Calculated properties

PBE0 predicts that marcasite-type FeSe₂ (Pnnm) has a computed min. direct gap of 2.806 eV. In the lab, SiC (R3m) shows a volume of 10.34 Å³/atom (diffraction). r²SCAN+rVV10 gives SiC (Imm2) a mean atomic volume of 11 Å³ per atom. PET-OMat-S (machine-learned potential) gives HfZrCSi (P4/mmm) (remark: without LO-TO splitting) a highest phonon wavenumber at q = 0 (without LO–TO splitting) of 446 cm^-1. PBE predicts that AlGaP₂ (P3m1) (uniaxially strained by +1% along [0001]) has a total energy per atom referenced to zero strain of 1.048 meV per atom and a uniaxial normal stress (compression negative) of 1.575 GPa. In experiments on unstrained C (P63/mmc), the C44 is 4.95 GPa (single crystal, 300 K). In experiments on unstrained C (graphite, P63/mmc), the Poisson's ratio is 0.31 (polycrystal, 298 K, isotropic graphite, extrapolated to zero porosity). rev-vdW-DF2 predicts that 2H graphite (C) (+1% biaxial strain parallel to (0001)) has an elastic modulus C44 of 10.98 GPa, a total energy per atom referenced to zero strain of 6.277 meV per atom, a mean in-plane normal stress in the tension-positive convention of 11.87 GPa and a Hill-averaged Poisson ratio of 0.180. TPSS predicts that magnesite (MgCO₃) (R3̄c) (+1% biaxial strain parallel to (0001)) has a computed band gap Eg of 5.3 eV. Measurements on unstrained Ag (Fm-3m) find a band gap of 0 eV (a metal, no gap). SCC-DFTB (tight binding) gives hcp Ag (P6₃/mmc) ([11̄00] axis strained by +3%, remaining dimensions unchanged) a computed band gap Eg of 0.0 eV. In experiments on unstrained BeSO4 (tetragonal, I-4), a = 4.493, c = 6.894 Å and the density is 2.443 g/cm³. PBEsol predicts that α-BeSO₄ (-2% biaxial strain parallel to (001)) has a lattice parameter along the a axis of 4.437 Å, a unit-cell edge length c of 7.009 Å, a density of 2.529 g/cm^3, a mean nearest-neighbor separation of 1.505 Å, a shortest center-to-vertex distance in the Be coordination polyhedron of 1.621 Å and a distance from beryllium to the furthest atom in its first coordination sphere of 1.621 Å. PBEsol predicts that AgK₃Br₄ (Pm3̄m) has an effective mass of electrons of 0.29 mₑ. SevenNet-l3i5 (machine-learned potential) gives ZrHfCAs (P3m1) (remark: doubtful: it relaxed to a cell whose proportions differ from the given one's by over 8%) an E_f of -0.9 eV atom⁻¹. WC predicts that In₂Zn (Fm3̄m) has a mean atomic volume of 23 Å³ per atom. PBEsol gives AlGa₂P₃ (I4̄m2) (remark: without LO-TO splitting) a highest phonon wavenumber at q = 0 (without LO–TO splitting) of 445 cm^-1. In experiments on Au2S (Pn-3m) at ambient pressure, the volume is 21.09 Å³/atom (diffraction). r2SCAN gives Au₂S (Pn3̄m) (at a pressure of 2 GPa) a mean atomic volume of 24 Å³ per atom. LDA predicts that rhombohedral NaN₃ has an elastic modulus C44 of -8.71 GPa. PBEsol gives hexagonal MoP an electrical resistivity at 300 K of 10 μΩ-cm. PBEsol on HSE06 bands with spin–orbit coupling predicts that Zn2STe (P-4m2) (+3% biaxial strain in the (001) plane) has a directionally averaged electron mobility at 300 K of 512.2 cm²/Vs, an electron mobility (strain-plane average, 300 K) of 490.8 cm²/Vs, an electron mobility perpendicular to the strained plane at 300 K of 555.1 cm²/Vs, an isotropically averaged hole mobility (T = 300 K) of 120.0 cm²/Vs, an average hole mobility in the strained plane at 300 K of 144.1 cm²/Vs and a 300 K hole mobility in the direction normal to the strained plane of 71.75 cm²/Vs.